Mg<sub>2</sub>GeO<sub>4</sub> (Fd-3m) by TM -> volume 10.1 Å³ per atom [experiment: volume = 10.01 Å³/atom (diffraction)]
NiCu8 (I4/mmm), (001) surface, 7.1 Å film by AM05 -> work function 4.38 eV
GeSiC (Cm), (010) surface plane, 5.0 Å film by optB88-vdW -> density of states within about 0.2 eV of the Fermi level 0.381 states/eV per atom
V<sub>5</sub>MoFe<sub>4</sub> (P4/mmm) by r²SCAN (remark: doubtful) -> net moment 0.30 μB per atom
Zr<sub>3</sub>Te (P4/mmm), (110) surface plane, 10.5 Å film by r2SCAN+D3(BJ)-ATM -> density of states within about 0.2 eV of the Fermi level 0.994 states/eV per atom
Ga<sub>6</sub>Al<sub>2</sub>N<sub>3</sub>As<sub>5</sub> (P1), O atom occupying a N lattice site (O<sub>N</sub>) (site 2 of 3), 1 in 6 by BLYP+D3 -> calculated gap between filled and empty levels 0.000 eV
Y<sub>2</sub>Sc<sub>3</sub>InN<sub>6</sub> (Pmm2), neutral Sc self-interstitial (Sc<sub>i</sub>), 24-atom cell, from the pure elements by DFT-LDA (remark: doubtful: it includes the strain energy of another functional's geometry) -> defect formation energy 2.95 eV
Nb2Au3 (I4/mmm) by GGA-PBEsol -> lattice constant a 2.872 Å, lattice constant c 20.58 Å, density 15.20 g/cm³, mean distance to the nearest neighbour 2.854 Å, shortest distance between two atoms 2.850 Å
melilite-type Ba<sub>2</sub>FeGe<sub>2</sub>O<sub>7</sub> by HLE16 -> largest spin moment on one atom 3.607 μB
ordered YGa<sub>0.75</sub>Al<sub>0.25</sub> (Pmm2), neutral Xe at an interstitial site (Xe<sub>i</sub>), 32-atom cell by r2SCAN+rVV10 -> density of states within about 0.4 eV of the Fermi level 0.638 states/eV per atom
Sr<sub>4</sub>HfO<sub>6</sub> (R-3c), neutral Hf-site vacancy (V<sub>Hf</sub>), 44-atom cell by PBEsol0 -> calculated widest gap near the Fermi level 3.655 eV, calculated gap between filled and empty levels 1.139 eV, net spin moment of the cell 4 μB, largest spin moment on one atom 0.620 μB
CsTlTe (P3m1), Zn substituting for Tl, 1 in 9 by RS-DDH (remark: doubtful) -> net spin moment of the cell 1 μB
BaSrBiF<sub>2</sub> (I4mm), (100) surface plane, 8.2 Å film by HSE (remark: doubtful: it includes the strain energy of another functional's geometry) -> surface energy 0.57 J/m²
RbCrI<sub>3</sub> (P-1) by ωB97X (remark: doubtful) -> calculated gap between filled and empty levels 6.195 eV
Na2CS3 (C2/c) by r²SCAN -> lattice constant a 10.00 Å, lattice constant b 6.329 Å, lattice constant c 8.515 Å
Ca6GaAl (I4/mmm) by vdW-DF3-opt1 -> density of states within about 0.2 eV of the Fermi level 0.818 states/eV per atom